First-principles data

With DFT-PBEsol, we obtain for Cd₂HgS₂Se (112̄0) (P3m1, #156) (slab thickness = 6.3 Å) an ionization energy of 5.65 eV. With DFT-PBEsol, we obtain for the (010) surface of TiNiAl4 (Amm2) (5.9 Å film) a mean distance to the nearest neighbour of 2.550 Å, a distance between the film's outermost nuclei of 4.307 Å and a shortest distance between two atoms of 2.381 Å. With DFT-PBEsol, we obtain for PbAuNa (110) (Fmmm, #69) (slab thickness = 9.8 Å) a work function of 3.32 eV. With PET-MAD-S 1.6 (machine-learned potential), we obtain for a neutral Sc-site vacancy (site 3 of 3) in InSc₆N₇ (C2/m, #12) (42-atom supercell, referenced to the pure elements) a formation energy of 8.48 eV. Calculations on Hg (001) (Im3̄m, #229) (slab thickness = 5.7 Å) with WC yield an electron affinity of 4.60 eV. With vdW-DF-C09, we obtain for a neutral S vacancy (6-fold site) in Ti2OSSe (P-6m2) (30-atom cell) a density of states within about 0.4 eV of the Fermi level of 0.715 states/eV per atom. Calculations on V substituting for W in WSiC2 (R3m) (1 in 7) with DFT-PBE yield a substitution energy of -0.90 eV. With DFT (LDA), we obtain for O substituting for F in InHF2 (P4/mmm) (6.25% O) a calculated widest gap near the Fermi level of 0.353 eV and a calculated gap between filled and empty levels of 0.000 eV. With DFT-r2SCAN, we obtain for GeTiO₄ (100) (P4̄2₁m, #113) (slab thickness = 6.8 Å) an ionization energy of 8.36 eV. With DFT-PBEsol, we obtain for the (10-10) surface of cinnabar CdTe (P3121) (13.1 Å film) a surface energy of 0.47 J/m2. Experimentally, bulk Ta2O5 (Amm2) has a band gap of 4.0 eV (powder, diffuse reflectance). Calculations on Ta₂O₅ (010) (Cmmm, #65) (slab thickness = 19.7 Å) with DFT-PBE yield a calculated smallest direct gap of 1.948 eV. Calculations on NaLuO2 (I41/amd) with DFT-PBE yield a volume of 12.7 Å³/atom. With PET-MAD-S 1.6 (machine-learned potential), we obtain for Sn₂Nb₂ZrTa₃ (Pmm2, #25) a shear modulus (Hill average) of 56.79 GPa, a Young's modulus (Hill average) of 150.0 GPa, a highest zone-centre vibration of the computed cell of 229.5 cm⁻¹ and an energy of mixing from Ta3Nb3Sn2 and Ta3Zr3Sn2 in the Pmm2 structure of 10.12 meV/atom. With DFT (LDA), we obtain for a 2D form of NiSe (P4/nmm, #129) (number of layers: 1) (remark: doubtful) a density of states within about 0.2 eV of the Fermi level of 1.405 states/eV per atom. With DFT (LDA), we obtain for NbTiGe₄ (F222, #22) a density of states within about 0.4 eV of the Fermi level of 0.371 states/eV per atom. Calculations on Mg2SSe (P3m1) with HSEsol yield a calculated smallest direct gap of 3.531 eV. Calculations on SnHfO₄ (Pmma, #51) with DFT-PBEsol yield a hole mass (harmonic mean over directions) of 4.114 m_e. With DFT (LDA), we obtain for monoclinic In₂Ge₂O₇ (110) (slab thickness = 15.7 Å) (remark: doubtful: it includes the strain energy of another functional's geometry) a surface energy of 1.19 J/m2. Calculations on a sheet of BiSbSTe2 (R3m) (2 layers) with PBE+D3 (remark: doubtful) yield an electron affinity of 4.00 eV. With DFT-PBE, we obtain for La replacing Ba in Zr₃SrBa₂O₉ (P4/mmm, #123) (1 in every 4 substituted) a calculated widest gap near the Fermi level of 3.185 eV and a calculated gap between filled and empty levels of 0.000 eV. With DFT-r2SCAN, we obtain for ordered Zn₀.₅Cd₀.₅Te (P4̄m2, #115) a lattice constant a of 4.462 Å and a lattice constant c of 6.386 Å. Experimentally, LiTaO3 (R3c) has a volume of 10.56 Å³/atom (diffraction). With DFT-PBEsol, we obtain for ferroelectric LiTaO3 (R3c) a volume of 10.5 Å³/atom. Calculations on a neutral Sb-on-Te antisite (3-fold site) in SnSb₂S₂Te₂ (R3m, #160) (28-atom supercell, referenced to the pure elements) with revTPSS (remark: doubtful: it includes the strain energy of another functional's geometry) yield a formation energy of 0.07 eV. With rev-vdW-DF2, we obtain for As substituting for Si (next to 1 C) in CSi3 (P3m1) (1 in 27) (remark: doubtful: it includes the strain energy of another functional's geometry) a substitution energy of 1.05 eV.